According to DFT (LDA), AlGaSe3 (Cmc2_1, No. 36) (uniaxial strain ∥ [001]: +2%) has a theoretical smallest direct gap of 0.788 eV.

Experimentally, unstrained AgAlSe2 (I-42d) has a band gap of 2.55 eV. At the mTASK level, chalcopyrite AgAlSe2 (I-42d) (+0.5% biaxial strain in the (001) plane) shows a theoretical smallest direct gap of 3.037 eV.

At the DFT-HSE06 level, K2PdS2 (Immm, No. 71) shows a theoretical smallest direct gap of 2.841 eV.

According to HSEsol, Br2NSbSr4 (P2_1/m, No. 11) has a theoretical smallest direct gap of 0.922 eV.